First-principles data

orthorhombic Ba2InZrTe5 (Cmc21) by r2SCAN+rVV10 => calculated band gap 0.00 eV
tetragonal SrMg2Bi2 (I4/mmm) by HSE06 => calculated band gap 0.45 eV
monoclinic Y3AuIn3 (C2/m) by r2SCAN => calculated band gap 0.00 eV
orthorhombic SrYAgS3 (Pnma) by r2SCAN => calculated band gap 2.11 eV
monoclinic V2O5 (P21/c) by HSE06 => calculated band gap 3.59 eV [lab value: V2O5 (orthorhombic layered (Pmmn)): optical gap = 2.38 eV (optical reflectance)]
tetragonal KBaNpO4 (I4mm) by r2SCAN => calculated band gap 0.62 eV
monoclinic Tl2PbHgO2 (P21/m) by HSE06 => calculated band gap 0.50 eV
Hg4ZnTe5 (R3m) by HSE06 => calculated band gap 0.23 eV
cubic Ca6Mg23 (Fm-3m) by r2SCAN => calculated band gap 0.00 eV
tetragonal ordered Rb0.2K0.8Br (I4/mmm) by HSE06 => calculated band gap 5.63 eV
La2PtSn2 (C2/m) by HSE06 => calculated band gap 0.00 eV
orthorhombic BiSc6Se4 (Cmcm) by HSE06 => calculated band gap 0.00 eV